Crystal; Symmetry; Case; Method; Remark; Result; measured
LiAg6Cd; P4/mmm; -; AM05; -; DOS within ~0.2 eV of E_F 0.284 states/eV per atom; -
WVO4; Cmmm; +2% biaxial strain in the (001) plane; DFT-PBE; -; "DOS within ~0.2 eV of E_F 0.596 states/eV per atom; ΔE vs. the undeformed cell 12.28 meV/atom; mean in-plane stress (negative in compression) 9.335 GPa"; -
Fe3Ge; Fm-3m; -; DFT (LDA); -; "DOS within ~0.2 eV of E_F 0.734 states/eV per atom; ⟨v_F⟩ 3.000 10⁵ m/s; degree of spin polarisation around E_F -24.93 %; maximum local spin moment 2.621 μB"; Fe3Ge (Pm-3m): ordered moment 2.2 μB (for Fe, by magnetisation measurements)
TaMo2; I4/mmm; -; DFT-PBEsol; -; DOS within ~0.2 eV of E_F 0.428 states/eV per atom; -
TiTaW6; Pmmm; (001) biaxial strain, ε = -0.8%; AM05; -; DOS within ~0.2 eV of E_F 0.499 states/eV per atom; -
PbZnSSe; P4/mmm; at 6 GPa; DFT-PBEsol; -; "DOS within ~0.2 eV of E_F 0.210 states/eV per atom; ⟨v_F⟩ 7.835 10⁵ m/s"; -
BaFeCoAs2; I-4m2; -2.4% biaxial strain in the (100) plane; DFT-PBE; -; "DOS within ~0.2 eV of E_F 0.571 states/eV per atom; ΔE vs. the undeformed cell 11.64 meV/atom; mean in-plane stress (negative in compression) -3.928 GPa"; -
Fe2Co3Ni3; P-4m2; -; SCAN; -; "DOS within ~0.2 eV of E_F 0.639 states/eV per atom; degree of spin polarisation around E_F -54.18 %; maximum local spin moment 3.039 μB"; -
rock-salt ZrC; Fm-3m; -; DFT-PBE; -; "DOS within ~0.2 eV of E_F 0.153 states/eV per atom; ⟨v_F⟩ 5.577 10⁵ m/s; arithmetic mean of the Voigt and Reuss shear moduli 162.2 GPa; Young's modulus (Voigt–Reuss–Hill average) 391.7 GPa; elastic modulus C11 461.5 GPa; elastic modulus C12 103.9 GPa"; shear modulus 162 GPa (298 K), Young's modulus 390 GPa (293 K), C11 472 GPa (single crystal, 298 K, carbon-deficient, ZrC0.89 to ZrC0.94), C12 98.7 GPa (single crystal, 298 K, carbon-deficient, ZrC0.89 to ZrC0.94)
Mo2Co; Fm-3m; -; DFT-PBE; -; "DOS within ~0.2 eV of E_F 1.240 states/eV per atom; ⟨v_F⟩ 3.427 10⁵ m/s"; -
TiC; P63mc; -; DFT-r2SCAN; -; DOS within ~0.2 eV of E_F 0.100 states/eV per atom; -
delta-TaN; Fm-3m; -; revPBE; doubtful; DOS within ~0.2 eV of E_F 0.376 states/eV per atom; -
LiLaMgP2; Pmmm; -; DFT-PBE; -; DOS within ~0.2 eV of E_F 0.311 states/eV per atom; -
Al; Fm-3m; -; SCAN; -; "DOS within ~0.2 eV of E_F 0.378 states/eV per atom; ⟨v_F⟩ 15.26 10⁵ m/s"; -
HfZrN2; P4/mmm; -; RPBE; -; "DOS within ~0.2 eV of E_F 0.319 states/eV per atom; ⟨v_F⟩ 9.947 10⁵ m/s"; -
GaBNSb; R3m; -; DFT-PBEsol; -; DOS within ~0.2 eV of E_F 0.133 states/eV per atom; -
PtPdSi; F-43m; (001) biaxial strain, ε = -1.5%; DFT-PBEsol; -; "DOS within ~0.2 eV of E_F 0.341 states/eV per atom; ⟨v_F⟩ 8.233 10⁵ m/s; mean in-plane stress (negative in compression) -0.268 GPa"; -
Fe4C; Pm-3m; with the lattice vectors of Fe4N; PW91; -; "DOS within ~0.2 eV of E_F 1.112 states/eV per atom; degree of spin polarisation around E_F -50.46 %; maximum local spin moment 2.929 μB"; -
Fe2Co7Ni; P3m1; (0001) biaxial strain, ε = +4.5%; PW91; -; "DOS within ~0.2 eV of E_F 1.204 states/eV per atom; degree of spin polarisation around E_F -71.23 %; maximum local spin moment 2.603 μB"; -
WZr2TaSi4; Pmmm; -; DFT-PBE; -; DOS within ~0.2 eV of E_F 0.561 states/eV per atom; -
SbTe; Fm-3m; -; DFT-r2SCAN; -; "DOS within ~0.2 eV of E_F 0.608 states/eV per atom; ⟨v_F⟩ 13.88 10⁵ m/s"; -
TaSe2; R-3m; -; LDA (VWN)+SOC; -; "DOS within ~0.2 eV of E_F 0.547 states/eV per atom; ⟨v_F⟩ 5.083 10⁵ m/s"; -
Fe4Co3Ni; P4/mmm; +1.5% uniaxial strain parallel to [110]; PW91; -; "DOS within ~0.2 eV of E_F 1.039 states/eV per atom; degree of spin polarisation around E_F -71.39 %; maximum local spin moment 2.762 μB"; -
NbWMo; P3m1; (0001) biaxial strain, ε = -3%; SCAN; doubtful: the average over energy may be far from the value at the Fermi level itself, and can even change the other way; DOS within ~0.2 eV of E_F 0.451 states/eV per atom; -